DFT results

With ωB97M-V//r²SCAN+rVV10, we obtain for the reaction MoO2Br2 → MoO2Br* + Br* on amorphous WO<sub>3</sub> surface bearing 4.1 OH groups per square nanometer, a model of the native oxide on W metal (1.46 nm² surface unit cell) (remark: not checked against measurements; a structure isn't fully relaxed; one patch of a glass that a learned potential made) a reaction energy with the products still adsorbed, referenced to the separated reactants of -0.52 eV.
Calculations on the reaction SiH2CH3* → SiH* + CH4(g) (elimination from an adsorbed fragment; the group's CH3 leaves with one of its own H atoms) at two bonded surface atoms (Si-SiH2CH3 and Si-H) on otherwise hydrogen-covered silicon (110) surface (surface cell area 1.25 nm²) with transition-state theory on HSE06-D3(BJ)//r²SCAN+rVV10 (remark: not checked against measurements) yield a log10 k (s⁻¹) for barrier crossing from the initial state of the path, 400 °C of -7.1, a log10 k (s⁻¹) for barrier crossing from the initial state of the path, 600 °C of -2.3, a log10 k (s⁻¹) for barrier crossing from the initial state of the path, 800 °C of 0.7 and a log10 k (s⁻¹) for barrier crossing from the initial state of the path, 1000 °C of 2.8.
Calculations on the reaction ScBr* + 2 F* → Sc vacancy + ScF2Br(g) at a top Sc atom (originally bonded to 5 F) on five-coordinate site of ScF<sub>3</sub>(100) (surface unit cell of 1.62 nm²) with RPBE//r²SCAN+rVV10 (remark: not checked against measurements; the vacancy's form may be peculiar to r2SCAN+rVV10) yield a desorption energy of the volatile etch product of 4.46 eV.
Calculations on Y3InC in Pm-3m with r2SCAN yield an a of 4.919 Å. As measured, it has a = 4.902 Å (single crystal, single-crystal diffraction).